First-principles data

r²SCAN run on double perovskite MoMgSr2O6 in I4/m, T = 300 K finished: a-axis lattice thermal conductivity = 2.4 W/(m K), phonon thermal conductivity along b = 2.4 W/(m K), κph ∥ c = 2.6 W/(m K)
r²SCAN run on Y2SrO4 in Fd-3m, T = 300 K finished: phonon thermal conductivity = 13 W/(m K), kL (no isotope scattering) = 13 W/(m K), lattice thermal conductivity at a grain size of 100 nm = 6.5 W/(m K), lattice heat diffusivity = 6.3 mm²/s, isochoric heat capacity per unit volume = 2.06 MJ/(m³ K), heat-capacity-weighted mean anharmonic linewidth relative to frequency (%) = 1.6 [measured: Y2SrO4 (Pnma): thermal conductivity = 7.6 W/(m K) (polycrystal, 99% dense, 300 K, laser flash with DSC heat capacity)]
r2SCAN+rVV10 run on AlYSe3 in Pm, T = 600 K finished: phonon thermal conductivity = 0.93 W/(m K), kL (no isotope scattering) = 0.93 W/(m K), lattice thermal conductivity at a grain size of 100 nm = 0.82 W/(m K), lattice heat diffusivity = 0.63 mm²/s, isochoric heat capacity per unit volume = 1.46 MJ/(m³ K), heat-capacity-weighted mean anharmonic linewidth relative to frequency (%) = 6.2
r2SCAN+U run on MnCo3La4O12 in P-1, T = 600 K finished: phonon thermal conductivity = 2.3 W/(m K), kL (no isotope scattering) = 2.3 W/(m K), lattice thermal conductivity at a grain size of 100 nm = 2.0 W/(m K), lattice heat diffusivity = 0.68 mm²/s, isochoric heat capacity per unit volume = 3.34 MJ/(m³ K), heat-capacity-weighted mean anharmonic linewidth relative to frequency (%) = 5.8
r²SCAN run on BaSi2O5 in Pnma, at 600 K finished: a-axis lattice thermal conductivity = 0.95 W/(m K), phonon thermal conductivity along b = 1.9 W/(m K), κph ∥ c = 1.9 W/(m K)
r²SCAN run on Ce2N2Se in P-3m1, T = 600 K finished: a-axis lattice thermal conductivity = 6.8 W/(m K), phonon thermal conductivity along b = 6.8 W/(m K), κph ∥ c = 4.4 W/(m K)
r2SCAN+rVV10 run on orpiment (As2S3), T = 600 K finished: a-axis lattice thermal conductivity = 1.4 W/(m K), phonon thermal conductivity along b = 0.50 W/(m K), κph ∥ c = 2.9 W/(m K)
r²SCAN run on PtBiSbO6 in P-31c, T = 600 K finished: a-axis lattice thermal conductivity = 4.2 W/(m K), phonon thermal conductivity along b = 4.2 W/(m K), κph ∥ c = 3.1 W/(m K)
r²SCAN run on KV5Se8 in Cm, at 600 K finished: phonon thermal conductivity = 0.95 W/(m K), kL (no isotope scattering) = 0.96 W/(m K), lattice thermal conductivity at a grain size of 100 nm = 0.84 W/(m K), lattice heat diffusivity = 0.50 mm²/s, isochoric heat capacity per unit volume = 1.91 MJ/(m³ K), heat-capacity-weighted mean anharmonic linewidth relative to frequency (%) = 5.3
r²SCAN run on Cu2FeSnS4 in I-42m, at 300 K finished: phonon thermal conductivity = 8.7 W/(m K), kL (no isotope scattering) = 8.8 W/(m K), lattice thermal conductivity at a grain size of 100 nm = 3.7 W/(m K), lattice heat diffusivity = 4.5 mm²/s, isochoric heat capacity per unit volume = 1.92 MJ/(m³ K), heat-capacity-weighted mean anharmonic linewidth relative to frequency (%) = 2.2
r²SCAN run on InLaPO in R-3m, T = 600 K finished: phonon thermal conductivity = 4.2 W/(m K), kL (no isotope scattering) = 4.2 W/(m K), lattice thermal conductivity at a grain size of 100 nm = 2.7 W/(m K), lattice heat diffusivity = 2.3 mm²/s, isochoric heat capacity per unit volume = 1.83 MJ/(m³ K), heat-capacity-weighted mean anharmonic linewidth relative to frequency (%) = 3.7
r²SCAN run on RuPS in P2_1/c, T = 600 K finished: phonon thermal conductivity = 18 W/(m K), kL (no isotope scattering) = 19 W/(m K), lattice thermal conductivity at a grain size of 100 nm = 12 W/(m K), lattice heat diffusivity = 7.0 mm²/s, isochoric heat capacity per unit volume = 2.62 MJ/(m³ K), heat-capacity-weighted mean anharmonic linewidth relative to frequency (%) = 0.56
r2SCAN+rVV10 run on CdCuAgSiTe4 in I-4, T = 300 K finished: phonon thermal conductivity = 1.9 W/(m K), kL (no isotope scattering) = 1.9 W/(m K), lattice thermal conductivity at a grain size of 100 nm = 1.1 W/(m K), lattice heat diffusivity = 1.4 mm²/s, isochoric heat capacity per unit volume = 1.36 MJ/(m³ K), heat-capacity-weighted mean anharmonic linewidth relative to frequency (%) = 3.0
r²SCAN run on D019 GaMn3, T = 300 K (remark: metallic, and in good metals electrons carry most of the heat; the lattice part leaves out scattering by electrons, so may be too high) finished: a-axis lattice thermal conductivity = 11 W/(m K), phonon thermal conductivity along b = 11 W/(m K), κph ∥ c = 16 W/(m K)
r2SCAN+rVV10 run on In2ZnTeS3 in P2/m, T = 300 K finished: phonon thermal conductivity = 4.2 W/(m K), kL (no isotope scattering) = 4.2 W/(m K), lattice thermal conductivity at a grain size of 100 nm = 2.4 W/(m K), lattice heat diffusivity = 2.7 mm²/s, isochoric heat capacity per unit volume = 1.52 MJ/(m³ K), heat-capacity-weighted mean anharmonic linewidth relative to frequency (%) = 2.1
r²SCAN run on Y15LuO24 in C2, T = 600 K finished: a-axis lattice thermal conductivity = 5.2 W/(m K), phonon thermal conductivity along b = 5.4 W/(m K), κph ∥ c = 5.4 W/(m K)
r2SCAN+rVV10 run on La2Ba2Se5 in Cmce, T = 600 K finished: a-axis lattice thermal conductivity = 0.76 W/(m K), phonon thermal conductivity along b = 0.69 W/(m K), κph ∥ c = 0.80 W/(m K)
r2SCAN+U run on Na3CoC2O6Cl in Fd-3, T = 300 K finished: phonon thermal conductivity = 1.3 W/(m K), kL (no isotope scattering) = 1.3 W/(m K), lattice thermal conductivity at a grain size of 100 nm = 1.1 W/(m K), lattice heat diffusivity = 0.58 mm²/s, isochoric heat capacity per unit volume = 2.23 MJ/(m³ K), heat-capacity-weighted mean anharmonic linewidth relative to frequency (%) = 3.7
r²SCAN run on β-ErLiO2, T = 600 K finished: phonon thermal conductivity = 3.0 W/(m K), kL (no isotope scattering) = 3.0 W/(m K), lattice thermal conductivity at a grain size of 100 nm = 2.4 W/(m K), lattice heat diffusivity = 0.95 mm²/s, isochoric heat capacity per unit volume = 3.12 MJ/(m³ K), heat-capacity-weighted mean anharmonic linewidth relative to frequency (%) = 6.9
r²SCAN run on KSbO3 in R-3, at 300 K finished: a-axis lattice thermal conductivity = 8.2 W/(m K), phonon thermal conductivity along b = 8.2 W/(m K), κph ∥ c = 2.7 W/(m K)
r2SCAN+rVV10 run on Ca2Ba2P2O in I4/mmm, T = 300 K finished: phonon thermal conductivity = 4.5 W/(m K), kL (no isotope scattering) = 4.6 W/(m K), lattice thermal conductivity at a grain size of 100 nm = 2.8 W/(m K), lattice heat diffusivity = 3.0 mm²/s, isochoric heat capacity per unit volume = 1.51 MJ/(m³ K), heat-capacity-weighted mean anharmonic linewidth relative to frequency (%) = 2.1
r²SCAN run on CaAgP in Pnma, at 600 K finished: phonon thermal conductivity = 0.89 W/(m K), kL (no isotope scattering) = 0.89 W/(m K), lattice thermal conductivity at a grain size of 100 nm = 0.78 W/(m K), lattice heat diffusivity = 0.43 mm²/s, isochoric heat capacity per unit volume = 2.04 MJ/(m³ K), heat-capacity-weighted mean anharmonic linewidth relative to frequency (%) = 7.2
r2SCAN+U run on FeYO4 in I4_1/amd, T = 300 K finished: phonon thermal conductivity = 8.0 W/(m K), kL (no isotope scattering) = 8.0 W/(m K), lattice thermal conductivity at a grain size of 100 nm = 5.9 W/(m K), lattice heat diffusivity = 3.3 mm²/s, isochoric heat capacity per unit volume = 2.43 MJ/(m³ K), heat-capacity-weighted mean anharmonic linewidth relative to frequency (%) = 2.0
r2SCAN+U run on YVF7 in P21/c, at 300 K finished: a-axis lattice thermal conductivity = 2.0 W/(m K), phonon thermal conductivity along b = 2.4 W/(m K), κph ∥ c = 2.3 W/(m K)